First-principles data

formula  symmetry  system  method  result  experimental value
Pt2S4Se2Sn  No. 156  -  HSE06+D3(BJ)  calculated min. direct gap 1.506 eV; Hill shear modulus 37.62 GPa; Young's modulus E in the Hill approximation 92.58 GPa; elastic modulus C11 200.7 GPa; elastic modulus C12 58.66 GPa; elastic modulus C13 30.86 GPa  -
hexagonal perovskite barium nickelate  -  biaxially strained by +1.5% in the (10-10) plane  r2SCAN+rVV10  calculated min. direct gap 1.693 eV  -
Cd2GeO4  I-42m  -  B1WC  calculated min. direct gap 2.989 eV  -
SOCl2  P21/m  at 1 GPa  HSE03  calculated min. direct gap 4.478 eV  -
B2AsSb  R3m  +1.6% biaxial strain in the (0001) plane  DFT-r2SCAN  calculated min. direct gap 1.248 eV  -
1T-germanium diiodide  -  biaxially strained by +0.75% in the (0001) plane  rVV10  calculated min. direct gap 1.811 eV  unstrained GeI2 (P-3m1): band gap = 2.59 eV (optical measurement)
CsRbH2S2  Pm  +1.5% biaxial strain in the (100) plane, other dimensions held  TASK  calculated min. direct gap 5.591 eV  -
Be3CdS3Se  No. 25  [100] axis strained uniaxially by -1.5%  DD-RSH-CAM  calculated min. direct gap 4.259 eV  -
SnMgSeTe  P63mc  -  RS-DDH  calculated min. direct gap 1.764 eV  -
CNRb  No. 59  -  DFT-HSE06  calculated min. direct gap 7.138 eV  -
Ba2HfZrO6  Fm-3m  -3% biaxial strain in the (001) plane  DFT-PBEsol  calculated min. direct gap 3.283 eV  -
orthorhombic indium monosulfide  No. 58  -  DFT (LDA)  calculated min. direct gap 1.395 eV  smallest direct gap = 2.58 eV (orthorhombic, single crystal, 10 K, optical absorption)